DFT results

Within PET-MAD-S 1.6 (machine-learned potential), B2AlSb3 (space group P3m1, No. 156) is found to have an average volume per atom of 21 Å³ per atom. half-Heusler ScPdSb was studied in DFT-r2SCAN, where its average volume per atom equals 21 Å³ per atom. SnSi2O6 (space group C222) was studied in rigid-ion Morse (force field), where its average volume per atom equals 17 Å³ per atom. Within PET-OMAD-S (machine-learned potential), ordered Ta0.5Nb0.5 (space group P4/nmm, No. 129) is found to have an average volume per atom of 18 Å³ per atom. Within SevenNet-0 (machine-learned potential), TiNbO4 (space group Cmmm, No. 65) is found to have an average volume per atom of 11 Å³ per atom. MgY2Te4 (space group P-6m2) (-1% biaxial strain in the (0001) plane) was studied in DFT-PBE, where its average volume per atom equals 40 Å³ per atom. Within SevenNet-0 (machine-learned potential), KAgO (space group P63/mmc) is found to have an average volume per atom of 20 Å³ per atom. When KAgO (I-4m2) is measured, the volume is 22.20 Å³/atom (diffraction). MnFe3Pd2Pt2 (space group P4mm, No. 99) (under uniaxial strain of -2.4% in the [001] direction) was studied in DFT-PBE, where its average volume per atom equals 14 Å³ per atom.